Calculations on alpha-CsCl with r²SCAN+D3(BJ) yield a volume of 34.4 Å³ per atom. In experiments on it, the volume is 34.84 Å³/atom (diffraction).
Calculations on HfTaC2 (hafnium tantalum carbide) (P-4m2) ((100) in-plane biaxial strain of +2%) with PET-OMat-S (machine-learned potential) yield a volume of 15.3 Å³ per atom.
Calculations on IrCo3GeSi3 (Pm) with PBEsol yield a volume of 12.3 Å³ per atom.
With optB86b-vdW, we obtain for TaCrN2 (tantalum chromium nitride) (P4/mmm) ((001) in-plane biaxial strain of +3%) a volume of 10.4 Å³ per atom.
With vdW-DF-C09, we obtain for ScZnGe (scandium zinc germanide) (P-62m) a volume of 17.1 Å³ per atom.
With r2SCAN, we obtain for YSc4GaN6 (Cm) a volume of 11.8 Å³ per atom.
With PET-OMat-S+D3(BJ) (machine-learned potential), we obtain for Bi4AsTe4I (C2/m) ((100) in-plane biaxial strain of +1%) a volume of 33.2 Å³ per atom.
Calculations on Sc3GaO6 (scandium gallium oxide) (R3) ((11-20) in-plane biaxial strain of +3%) with PET-MAD-S 1.6 (machine-learned potential) yield a volume of 11.5 Å³ per atom.
With PET-OMAD-S (machine-learned potential), we obtain for calcite-type GaBO3 (R-3c) a volume of 8.6 Å³ per atom. As measured, it has a volume of 8.53 Å³/atom (100 K, diffraction).
Calculations on NaBaZrBiO6 (F-43m) with LDA yield a volume of 14.1 Å³ per atom.
With PBE+D3(BJ), we obtain for SnSSe (Cm) a volume of 24.1 Å³ per atom.
With MACE-MPA-0 (machine-learned potential), we obtain for LiBiPb2O6 (R3) a volume of 14.4 Å³ per atom.
With LDA, we obtain for Mo2S3Te (P3m1) a volume of 18.6 Å³ per atom.
Calculations on Pt3Ni3Al2 intermetallic (Pmmm) with PET-OMat-S (machine-learned potential) yield a volume of 13.2 Å³ per atom.
Calculations on Cs2SbCl6 (I41/amd) ((100) in-plane biaxial strain of -4.5%) with PBEsol yield a volume of 29.1 Å³ per atom.
With LDA, we obtain for ZrMoTe4 (zirconium molybdenum telluride) (P-6m2) a volume of 26.0 Å³ per atom.
With PET-OMAD-S (machine-learned potential), we obtain for Na2SnGeCl6 (P4/mmm) (under an applied pressure of 8 GPa) a volume of 24.4 Å³ per atom.
With CHGNet 0.3.0 (machine-learned potential), we obtain for rhombohedral NdOF (R-3m) ((0001) in-plane biaxial strain of -4.5%) a volume of 14.6 Å³ per atom. In experiments on unstrained NdOF (R-3m), the volume is 14.74 Å³/atom (diffraction).
With PBE, we obtain for beta-Hg (I4/mmm) (remark: doubtful: it relaxed to a cell whose proportions differ from the given one's by over 8%) a volume of 29.6 Å³ per atom. In the lab, Hg (P21/c) shows a volume of 45.13 Å³/atom (diffraction).
With PET-OMat-S (machine-learned potential), we obtain for SnTiWTe6 (tin titanium tungsten telluride) (Cm) a volume of 29.1 Å³ per atom.
Calculations on BaSr2Zr3O9 (P-3m1) with PBEsol yield a volume of 14.3 Å³ per atom.
With PBEsol, we obtain for Ba2Cu2PSb (P-6m2) (+1% biaxial strain in the (0001) plane) a volume of 25.8 Å³ per atom.
With r²SCAN+rVV10, we obtain for PbSn (Pm-3m) a volume of 28.5 Å³ per atom.
Calculations on 4H-SiC (+0.8% [1-100] uniaxial strain) with MACE-MPA-0 (machine-learned potential) yield a volume of 10.6 Å³ per atom. Measurements on unstrained SiC (R3m) find a volume of 10.33 Å³/atom (diffraction).